DFT results

Task: estimate the DFT-PBEsol result for Al2 As1 P1 (#160) (+1.5% equibiaxial strain in (112̄0)).
Answer: E_strain 4.751 meV atom⁻¹ and avg. in-plane stress (+ = tension) 2.361 GPa

Q: What does DFT (LDA) give for Ge1 Mo1 Si1 (#8)?
A: The electronic density of states near the Fermi level (within about 0.2 eV) is 0.123 states/eV per atom.

Q: What does DFT-PBEsol give for Li1 Tl1 (#227) (in the unit cell of LiCd)?
A: The electronic density of states near the Fermi level (within about 0.2 eV) is 0.166 states/eV per atom, the second-order elastic constant C11 is 66.68 GPa, the second-order elastic constant C12 is 71.99 GPa and the second-order elastic constant C44 is 28.67 GPa.

Q: What does HSE06@PBE give for Bi1 C1 K2 O7 P1 (#11)?
A: The computed minimum direct band gap is 5.360 eV.

Q: What does DFT-PBEsol give for Ag1 Al1 Co1 Ti1 (#99)?
A: The ΔHf is -0.31 eV/atom.

Task: estimate the DFT-PBEsol result for 21R-SiC (+2.25% shear, axes [112̄0] and [11̄00]).
Answer: mean nearest-neighbour (NN) spacing 1.879 Å, minimum first-shell distance around Si 1.878 Å and largest Si–ligand distance in the first coordination shell 1.895 Å

Task: estimate the DFT-PBEsol result for LaPd2Si3 (P6/mmm) (remark: without LO-TO splitting).
Answer: highest phonon wavenumber at q = 0 (without LO–TO splitting) 357 cm^-1

Q: What does DFT-r2SCAN give for B2 Si1 V5 (#140) (uniaxial strain ε = +2% along [110])?
A: The electronic density of states near the Fermi level (within about 0.4 eV) is 0.439 states/eV per atom, the E_strain is 5.672 meV atom⁻¹ and the uniaxial stress (tension positive) is 8.099 GPa.

Measurements on ZnGeN2 (Pna21) at ambient pressure find a volume of 11.40 Å³/atom (diffraction).
Task: estimate the DFT-PBEsol result for ZnGeN2 (R3m) (at 12 GPa).
Answer: atomic volume 10.9 Å³ per atom

Task: estimate the HSE06@PBE result for Cd1 S6 Zn5 (#156) (external pressure of 1 GPa).
Answer: computed Eg 2.68 eV

Task: estimate the MACE-MPA-0 (machine-learned potential) result for Ba2TiSnO6 (Fm-3m) (at 6 GPa).
Answer: atomic volume 13.3 Å³ per atom

Task: estimate the DFT-PBEsol result for a freestanding sheet of S2 W1 (biaxial in-plane strain ε = +2%).
Answer: work function Φ 5.69 eV

Measurements on unstrained In1 S1 (Pnnm) find a volume of 23.29 Å³/atom (diffraction).
Q: What does PBE+D3(BJ) give for In1 S1 (#12) (+0.5% equibiaxial strain in (001))?
A: The atomic volume is 23.0 Å³ per atom.

As measured, CoPt (P4/mmm) has a volume of 13.34 Å³/atom (diffraction).
Task: estimate the DFT-PBE result for L10 CoPt (spin polarisation off).
Answer: atomic volume 13.0 Å³ per atom

Task: estimate the PET-OMAD-S (machine-learned potential) result for antiferrodistortive SrTiO₃ (+1.5% shear, axes [110] and [001]).
Answer: E_strain 0.832 meV atom⁻¹ and shear stress component 1.520 GPa

Task: estimate the PBE+U result for Cd3 Co1 F9 Rb1 (#9).
Answer: ΔHf -2.44 eV/atom